First-principles data

[rVV10] UO2Br (Cmcm), +0.8% uniaxial strain along [100]: largest Br–ligand distance in the first coordination shell = 3.061 Å, strain averaged over the two transverse directions = -0.123 %
[MACE-MPA-0 (machine-learned potential)] Ga7P2As2Sb3 (R3m, rhombohedral): lowest optical-branch frequency at the BZ center (negative for an imaginary mode) = 28.24 cm⁻¹
[DFT (PBEsol)] RbScHf2O6 (P4/mmm, tetragonal): incompressibility = 150 GPa
[HSE06+D3(BJ)] C18H14N2S4 (P21/c, monoclinic), +0.5% (100) biaxial strain (remark: doubtful): CBM effective mass = 2.95 m_0
[GFN1-xTB (tight binding)] InGa6P3As4 (R3m), +3% biaxial strain in the (0001) plane: volume = 25 Å^3/atom
[r2SCAN meta-GGA] CaMnF6 (R-3, rhombohedral): volume = 14 Å^3/atom
[r²SCAN+D3(BJ)] HfZrPdS6 (P1), -2% biaxial strain in the (010) plane: volume = 20 Å^3/atom
[DFT (PBEsol)] TaCo2Ga (P4/mmm, tetragonal): volume = 13 Å^3/atom; vs experiment: TaCo2Ga (Fm-3m): volume = 12.99 Å³/atom (diffraction)